First-principles data

According to r2SCAN, Zn2BeO3 (zinc beryllium oxide) (#44) has a formation energy of -2.0 eV per atom.
According to r2SCAN, La3Ru8B6 (lanthanum ruthenium boride) (#69) has a formation energy of -0.5 eV per atom.
According to r2SCAN, Sc3AsN (Cmcm) has a formation energy of -1.5 eV per atom.
According to r2SCAN, InTi5N4 (indium titanium nitride) (#194) has a formation energy of -1.6 eV per atom.
At the PBEsol level, HoCoGa3Ge (holmium cobalt gallium germanide) (#107) shows a formation energy of -0.5 eV per atom.
When BaMoO4 (I41/a) is measured, the formation enthalpy is -1550 kJ/mol (scheelite, tetragonal, powder, 298.15 K, solution calorimetry). According to r2SCAN+U+rVV10, tetragonal BaMoO4 has a formation energy of -2.7 eV per atom.
At the r2SCAN+rVV10 level, La16TiCu15Sb32 (lanthanum titanium copper antimonide) (#121) shows a formation energy of -0.8 eV per atom.
According to r2SCAN+D4, AgRhS2 (silver rhodium sulfide) (#11) has a formation energy of -0.5 eV per atom.
At the r2SCAN+rVV10 level, CsSbI4 (#15) shows a formation energy of -0.8 eV per atom.
As measured, Cu2O (cuprite, Pn-3m) has a formation enthalpy of -0.5825 eV/atom (298 K). At the r2SCAN level, Cu2O (copper oxide) (#136) shows a formation energy of -0.2 eV per atom.
According to r2SCAN+rVV10, Cd24Be7PdSe32 (cadmium beryllium palladium selenide) (#215) has a formation energy of -0.7 eV per atom.
At the r2SCAN level, Ag16CuHg7Si8O32 (#3) shows a formation energy of -1.2 eV per atom.